Computed values

DFT-PBEsol predicts that Ba3 O2 P2 Te6 (P-3m1) has a volume per atom of 32.7 Å^3/atom. DFT-PBEsol gives Fe3 Ni1 (Immm) a magnetization M of 2.06 μB per atom. DFT (r2SCAN) gives Ca1 Hf1 Se3 (Amm2) a formation enthalpy of -1.56 eV/atom. optB86b-vdW predicts that Ni1 Pd4 Ru4 (I4/mmm) has a density of states within about 0.2 eV of the Fermi energy of 1.439 states/eV per atom. PBEsol+DMFT predicts that Cu2 Ga5 Ti1 (I4/mmm) has a calculated band-gap energy of 0.00 eV. DFT (LDA) gives C1 N2 Pd1 (P63/mmc) (remark: doubtful: a missing or small moment may come from starting with too little spin, or none) a density of states within about 0.4 eV of the Fermi energy of 0.333 states/eV per atom. DFT-PBEsol predicts that CsMg2Cd2As3 (P-4m2) has an electron band mass of 0.09 m₀. HSE06+D3(BJ) predicts that Ga1 In1 S3 (Cmc21) (-0.5% uniaxial strain along [001]) has a calculated minimum vertical band gap of 3.003 eV. When unstrained Ga1 In1 S3 (P61) is measured, the band gap is 2.73 eV (imaging spectroscopic ellipsometry). SevenNet-l3i5 (machine-learned potential) predicts that Ti3VMo4Pd4 (Pmm2) has a volume per atom of 15.6 Å^3/atom. SCAN predicts that Mg1 Pb1 Se1 Te1 (Pmn21) has a formation enthalpy of -0.82 eV/atom. r2SCAN+rVV10 predicts that Br6 In2 Zr1 (R-3) has a volume per atom of 31.9 Å^3/atom. DFT (r2SCAN) gives MnRh2In4 (P4/mmm) a magnetization M of 0.00 μB per atom. rVV10 predicts that C6H4Br2O2Se (Pc) (remark: doubtful) has a hole eff. mass (directional harmonic avg.) of 4.397 m₀. SOGGA predicts that B4 Ni2 Ta1 (Immm) (at 4.5 GPa) has a volume per atom of 8.3 Å^3/atom. r2SCAN+D4 gives C8H6N2O2S4 (P-1) (remark: doubtful: it includes the strain energy of another functional's geometry) a formation enthalpy of -0.21 eV/atom. optPBE-vdW gives CuAu-type AgInS2 (remark: doubtful: it includes the strain energy of another functional's geometry) an energy relative to the ordered Pmn21 structure of -59.91 meV/atom.